According to PBEsol, ZrCo3B2 [P6/mmm] has a density of states within about 0.2 eV of the Fermi level of 0.523 states/eV per atom.
At the optB88-vdW level, 1T-HfSe₂ [P3̄m1] (-1.5% biaxial strain in the (0001) plane) shows a volume of 24.9 Å³ per atom.
At the PBEsol level, Sr₃PBi [Pm3̄m] shows a longitudinal speed of sound in a polycrystal of 3.770 km/s, a transverse speed of sound in a polycrystal of 2.268 km/s and an elastic Debye temperature of 223.9 K.
At the PBEsol level, Hf₃TaC₄ [Pm3̄m] shows a bulk modulus of 279 GPa.
According to r2SCAN+rVV10, SnGe₂O₆ [C222] has a volume of 18.1 Å³ per atom.
According to PET-OMAD-S (machine-learned potential), ScGa₂AlN₄ [P4̄2m] has a volume of 11.8 Å³ per atom.
At the PET-MAD-S 1.6 (machine-learned potential) level, ZrNbSiGe [Pmm2] shows a volume of 17.5 Å³ per atom.
At the PET-MAD-S 1.6 (machine-learned potential) level, K₂TaNbO₆ [Pm] (-1.5% biaxial strain in the (001) plane) shows an energy relative to the unstrained cell of 4.149 meV/atom and a mean in-plane stress, positive in tension of -3.573 GPa.
At the MACE-MPA-0 (machine-learned potential) level, LiPbLaHf₃O₉ [P3m1] shows a lowest optical phonon at the zone centre (negative if imaginary) of -156.4 cm⁻¹.
According to SevenNet-0 (machine-learned potential), KLaTe₂ [R3̄m] has an energy of formation of -1.54 eV per atom.
At the r2SCAN level, RbCu₂FeO₃ [Pnma] shows a net moment of 0.71 μB per atom.
According to PBE, Si2GeSn [R3m] has a volume of 24.8 Å³ per atom.
At the GW (G0W0@PBE) level, wurtzite BN (+0.8% biaxial strain in the (10-10) plane) shows a calculated smallest direct gap of 10.22 eV. Measurements on BN (hexagonal layered, P63/mmc) find a smallest direct gap of 6.36 eV (film, 300 K, photocurrent excitation spectroscopy).
At the HSE06@PBE level, Mg3Zn5O8 [P3m1] (+3% shear strain between [11-20] and [0001]) shows a calculated smallest direct gap of 3.134 eV.
At the HSE06 level, Ti₂N₂ClBr [Pmm2] (+1.5% biaxial strain in the (001) plane) shows a calculated band gap of 1.47 eV.
At the PBEsol level, Cu₂MgHfSe₄ [P3̄m1] shows a density of states within about 0.2 eV of the Fermi level of 0.452 states/eV per atom.
According to HSE03, BaAl2TiO6 [R32] has a calculated smallest direct gap of 2.712 eV.
According to r2SCAN, a two-dimensional structure of CdSnBr₆ has an electron affinity of 5.19 eV.
According to PET-OMat-S (machine-learned potential), BaAg2Se2 [I4/mmm] has an elastic constant C44 of 12.33 GPa, a Poisson's ratio (Hill average) of 0.336, a longitudinal speed of sound in a polycrystal of 3.261 km/s, a transverse speed of sound in a polycrystal of 1.622 km/s and an elastic Debye temperature of 183.8 K.
At the PBEsol level, KLiTe₂ [P6₃/mmc] (at 1.5 GPa) shows a lattice constant a of 4.759 Å, a lattice constant c of 12.90 Å, a density of 3.954 g/cm³ and a mean distance to the nearest neighbour of 2.969 Å.
According to LDA, Fe₅Ni₃ [Cmmm] (remark: doubtful) has a volume of 10.1 Å³ per atom.
According to PET-OMat-S (machine-learned potential), Ru₂IrNi [P2/m] (at 20 GPa) has a volume of 12.6 Å³ per atom.
According to MACE-MPA-0 (machine-learned potential), Ba₃Ru₂O₇ [I4/mmm] (-1% uniaxial strain along [001]) has a volume of 14.9 Å³ per atom.
At the PBE level, CuPt-ordered GaAlAs2 [R3m] (-1.5% uniaxial strain along [0001]) shows a volume of 23.4 Å³ per atom.